First-principles data

DFT (r2SCAN) predicts that tetragonal CsAuO in I4/mmm has an atomic volume of 27.0 Å³/atom. Experiment gives CsAuO (I4/mmm) a volume of 26.54 Å³/atom (diffraction).